DFT results

Q: What does r²SCAN give for Np<sub>2</sub>Se<sub>5</sub> (P4<sub>2</sub>/nmc, tetragonal) (remark: doubtful: the k-mesh, or the interpolation on it, may be too coarse)?
A: The maximum atom-resolved spin moment is 3.316 μB.

Task: estimate the r²SCAN+rVV10 result for NiWO4 (P2/c) (remark: not the ground state).
Answer: maximum atom-resolved spin moment 1.671 μB
Experimentally, NiWO4 (P2/c) has an ordered moment of 2.25 μB (single crystal, for Ni, single-crystal neutron diffraction).

Task: estimate the r²SCAN result for Sc<sub>2</sub>VAlO<sub>6</sub> (R3, rhombohedral).
Answer: maximum atom-resolved spin moment 1.592 μB

Task: estimate the HISS result for the (100) surface plane of Na<sub>2</sub>SrCoO<sub>4</sub> (I-4, tetragonal) (11.4 Å thick film).
Answer: maximum atom-resolved spin moment 2.350 μB